Mg2Cu3Si-type Mn₂Co₃Ge (-0.5% biaxial strain in the (11-20) plane) was studied in r2SCAN, where its average volume per atom equals 12.7 A^3/atom.
CrB₂ (R3̄m) was studied in PBEsol, where its average volume per atom equals 7.7 A^3/atom. Measurements on CrB2 (P6/mmm) find a volume of 7.82 Å³/atom (diffraction).
HfNb₂Ta₆C₆ (Immm) was studied in PET-MAD-S 1.6 (machine-learned potential), where its average volume per atom equals 13.1 A^3/atom.
MnP-type PdSn was studied in PET-MAD-S 1.6 (machine-learned potential), where its average volume per atom equals 19.6 A^3/atom. In experiments on it, the volume is 18.74 Å³/atom (diffraction).
VO (R3̄m) (started as C2/m) was studied in HSE06, where its average volume per atom equals 8.5 A^3/atom. When VO (Fm-3m) is measured, the volume is 8.57 Å³/atom (diffraction).
Within PBEsol, UWB₄ (Cmmm) (+2% biaxial strain in the (001) plane) is found to have an average volume per atom of 10.4 A^3/atom.
Pd3CuSn2Sb6 (R-3) was studied in BEEF-vdW, where its average volume per atom equals 24.3 A^3/atom.
BiAsS₄ (I4̄) was studied in LDA, where its average volume per atom equals 23.0 A^3/atom.
Within PET-OMat-S (machine-learned potential), full-Heusler ZrCo₂Ga (-1% biaxial strain in the (001) plane) is found to have an average volume per atom of 13.8 A^3/atom.
In₂B₃N₄As (Imm2) (+4.5% biaxial strain in the (001) plane) was studied in r2SCAN+D3(BJ), where its average volume per atom equals 12.2 A^3/atom.
Within MACE-MPA-0 (machine-learned potential), YCoNi₃Sn₆ (Cm) (-2% biaxial strain in the (001) plane) is found to have an average volume per atom of 19.3 A^3/atom.
Cu₃Mg (Pm3̄m) was studied in PBEsol, where its average volume per atom equals 12.9 A^3/atom.
Within r2SCAN, V₂MnSn₅Si (C2) (+2.4% biaxial strain in the (001) plane) is found to have an average volume per atom of 20.1 A^3/atom.
Within SevenNet-0 (machine-learned potential), Sr₂CdBi₂ (Cmc2₁) is found to have an average volume per atom of 35.8 A^3/atom.
Zn₆NAsBi₂ (Fm3̄m) was studied in PBEsol, where its average volume per atom equals 18.6 A^3/atom.
Pd₃Ag₂Pb (Cmmm) was studied in PBEsol, where its average volume per atom equals 16.6 A^3/atom.
Ti₃NbAl₈ (Cm) (+1% uniaxial strain along [010]) was studied in PBEsol, where its average volume per atom equals 15.7 A^3/atom.
Within r2SCAN, Cd₂Hg₃S₅ (R3m) is found to have an average volume per atom of 25.9 A^3/atom.
Within LDA, V₅CN₄ (R3̄m) is found to have an average volume per atom of 8.3 A^3/atom.
BaAs₃ (C2/m) (-2% uniaxial strain along [001]) was studied in r2SCAN, where its average volume per atom equals 27.8 A^3/atom.
YIr₂In (P6₃/mmc) (+4.5% uniaxial strain along [1-100]) was studied in PBEsol, where its average volume per atom equals 19.2 A^3/atom.
URhGa5 (P4/mmm) was studied in r2SCAN, where its average volume per atom equals 17.6 A^3/atom.
C₄Cl₃CoO₄Ge (R3) (at 2 GPa) was studied in r2SCAN+D3(BJ), where its average volume per atom equals 16.8 A^3/atom.
Within PET-OMat-S (machine-learned potential), NaCa3Ta4N8 (R-3m) (+0.75% uniaxial strain along [11-20]) is found to have an average volume per atom of 12.2 A^3/atom.
Within PET-OMat-S (machine-learned potential), Al4GaAs5 (I-4) is found to have an average volume per atom of 23.6 A^3/atom.
Na₉AsTe₃ (Pm3̄m) was studied in PET-OMat-S (machine-learned potential), where its average volume per atom equals 29.9 A^3/atom.
Within r2SCAN, Cd₅Hg₂Te₇ (R3m) (+3% biaxial strain in the (0001) plane) is found to have an average volume per atom of 36.6 A^3/atom.
Within PBEsol, In₃Sn₅ (Pmmm) is found to have an average volume per atom of 26.2 A^3/atom.
Sc₃ZrPd₂ (P4/mmm) was studied in r2SCAN, where its average volume per atom equals 19.8 A^3/atom.
Within rSCAN, Sc₂Zr₃N₄ (P3̄m1) is found to have an average volume per atom of 13.1 A^3/atom.
Ca₃PtPd₈ (R3̄m) was studied in r2SCAN, where its average volume per atom equals 18.3 A^3/atom.
Within PET-OMat-S (machine-learned potential), Hf₃B₂N (P3̄m1) (-2.4% uniaxial strain along [0001]) is found to have an average volume per atom of 13.1 A^3/atom.